K2SrTa2O7 (I4/mmm): theory against experiment

### Lattice constant a
| source | value | notes |
|---|---|---|
| r2SCAN | 3.979 Å | calculated |
| PBEsol | 3.976 Å | calculated |
| HSE06 | 3.976 Å | calculated |
| measured | 3.986 Å | powder X-ray diffraction |

### Lattice constant c
| source | value | notes |
|---|---|---|
| HSE06 | 21.86 Å | calculated |
| PBEsol | 21.72 Å | calculated |
| r2SCAN | 21.77 Å | calculated |
| measured | 21.706 Å | Ruddlesden-Popper type |

### Band gap
| source | value | notes |
|---|---|---|
| HSE03 | 3.26 eV | calculated |
| r2SCAN | 2.61 eV | calculated |
| PBEsol | 2.03 eV | calculated |
| DD-RSH-CAM | 5.18 eV | calculated |
| r²SCAN+rVV10 | 2.60 eV | calculated |
| r²SCAN+D3(BJ) | 2.62 eV | calculated |
| PBE | 2.14 eV | calculated |
| DSH | 5.11 eV | calculated |
| LDA | 1.97 eV | calculated |
| TASK | 3.21 eV | calculated |
| HSE06 | 3.61 eV | calculated |
| r²SCAN+SOC | 2.60 eV | calculated |
| AK13 | 2.75 eV | calculated |
| rev-vdW-DF2 | 2.14 eV | calculated |
| measured | 3.8 eV | optical gap, roughly, at an unstated temperature, by diffuse reflectance, on a powder |

### Volume
| source | value | notes |
|---|---|---|
| optB88-vdW | 14.54 Å³/atom | calculated |
| HSE06 | 14.4 Å³/atom | calculated |
| MACE-MPA-0 (machine-learned potential) | 14.92 Å³/atom | calculated |
| PBE | 14.79 Å³/atom | calculated |
| PBEsol | 14.25 Å³/atom | calculated |
| PET-OMAD-S (machine-learned potential) | 14.28 Å³/atom | calculated |
| PET-MAD-S 1.6 (machine-learned potential) | 14.39 Å³/atom | calculated |
| MS2 | 14.42 Å³/atom | calculated |
| r²SCAN+SOC | 14.35 Å³/atom | calculated |
| SCAN+rVV10 | 14.17 Å³/atom | calculated |
| LDA | 13.68 Å³/atom | calculated |
| r²SCAN+D3(BJ) | 14.2 Å³/atom | calculated |
| r2SCAN | 14.36 Å³/atom | calculated |
| r²SCAN+rVV10 | 14.2 Å³/atom | calculated |
| measured | 14.42 Å³/atom | diffraction |